First-principles data

| Compound | Symmetry | Case | Method | Remark | Result | experiment |
|---|---|---|---|---|---|---|
| GeSi11 | P3m1 | - | SevenNet-l3i5 (machine-learned potential) | - | arithmetic mean of the Voigt and Reuss shear moduli 46.86 GPa; E_VRH 119.8 GPa; elastic stiffness c11 157.8 GPa; elastic stiffness c12 59.83 GPa; elastic stiffness c13 52.92 GPa; elastic stiffness c33 164.2 GPa | - |
| LiSc | Pm-3m | - | PET-MAD-S 1.6 (machine-learned potential) | - | arithmetic mean of the Voigt and Reuss shear moduli 22.28 GPa; E_VRH 58.94 GPa; elastic stiffness c11 74.10 GPa; elastic stiffness c12 46.02 GPa; elastic stiffness c44 30.37 GPa; νH 0.323 | - |
| Zn7S5Se2 | I-4m2 | - | Stillinger-Weber (force field) | - | arithmetic mean of the Voigt and Reuss shear moduli 28.25 GPa; E_VRH 76.03 GPa; elastic stiffness c11 119.4 GPa; elastic stiffness c12 57.13 GPa; elastic stiffness c13 67.27 GPa; elastic stiffness c33 116.1 GPa | - |
| Hf2Mo2C3N | R3m | - | PET-MAD-S 1.6 (machine-learned potential) | - | arithmetic mean of the Voigt and Reuss shear moduli 127.3 GPa; E_VRH 328.8 GPa; elastic stiffness c11 440.3 GPa; elastic stiffness c12 180.1 GPa; elastic stiffness c13 185.1 GPa; elastic stiffness c33 391.2 GPa | - |
| cubic PbHfO3 | - | - | vdW-DF | - | arithmetic mean of the Voigt and Reuss shear moduli 84.48 GPa; E_VRH 214.3 GPa; elastic stiffness c11 286.0 GPa; elastic stiffness c12 88.03 GPa; elastic stiffness c44 75.99 GPa | - |
| CdTiP2 | R3m | - | PET-OMAD-S (machine-learned potential) | - | arithmetic mean of the Voigt and Reuss shear moduli 14.88 GPa; E_VRH 39.91 GPa; elastic stiffness c11 95.71 GPa; elastic stiffness c12 71.60 GPa; elastic stiffness c13 2.30 GPa; elastic stiffness c33 66.61 GPa | - |
| NbW2CN2 | P3m1 | - | SevenNet-0 (machine-learned potential) | - | arithmetic mean of the Voigt and Reuss shear moduli 94.58 GPa; E_VRH 257.3 GPa; elastic stiffness c11 469.5 GPa; elastic stiffness c12 286.1 GPa; elastic stiffness c13 133.7 GPa; elastic stiffness c33 719.7 GPa | - |
| In6GaSb2As5 | R3m | - | PET-MAD-S 1.6 (machine-learned potential) | - | arithmetic mean of the Voigt and Reuss shear moduli 24.09 GPa; E_VRH 62.53 GPa; elastic stiffness c11 86.31 GPa; elastic stiffness c12 35.10 GPa; elastic stiffness c13 30.31 GPa; elastic stiffness c33 100.4 GPa | - |
| trigonal Te | P3121 | - | MACE-MPA-0 (machine-learned potential) | doubtful: it relaxed to a cell whose proportions differ from the given one's by over 8% | arithmetic mean of the Voigt and Reuss shear moduli 10.02 GPa; E_VRH 27.85 GPa; elastic stiffness c11 54.85 GPa; elastic stiffness c12 32.11 GPa; elastic stiffness c13 38.40 GPa; elastic stiffness c33 48.56 GPa | shear modulus 16 GPa (trigonal), Young's modulus 41 GPa, C11 32.8 GPa (trigonal, adiabatic), C12 9 GPa (single crystal, 293 K, ultrasonic), C13 26 GPa, C33 71.7 GPa (single crystal) |
| InScN2 | P4/mmm | - | PET-MAD-S 1.6 (machine-learned potential) | - | arithmetic mean of the Voigt and Reuss shear moduli 125.4 GPa; E_VRH 310.0 GPa; elastic stiffness c11 391.4 GPa; elastic stiffness c12 76.34 GPa; elastic stiffness c13 125.5 GPa; elastic stiffness c33 324.8 GPa | - |
| Au3Pd | Pm-3m | cell parameters taken from Au3Cu | DFT-r2SCAN | - | arithmetic mean of the Voigt and Reuss shear moduli 34.49 GPa; E_VRH 97.97 GPa; elastic stiffness c11 230.3 GPa; elastic stiffness c12 192.2 GPa; elastic stiffness c44 51.28 GPa; νH 0.420 | - |
| ordered SrZr0.5Ti0.5O3 | P4/mbm | - | rigid-ion Morse (force field) | - | arithmetic mean of the Voigt and Reuss shear moduli 97.42 GPa; E_VRH 243.8 GPa; frequency of the highest optical mode at Γ in the computed cell 948.9 cm⁻¹; ΔE vs. I4/m order 9.460 meV/atom; νH 0.252; polycrystalline longitudinal elastic wave velocity vl 7.515 km/s | - |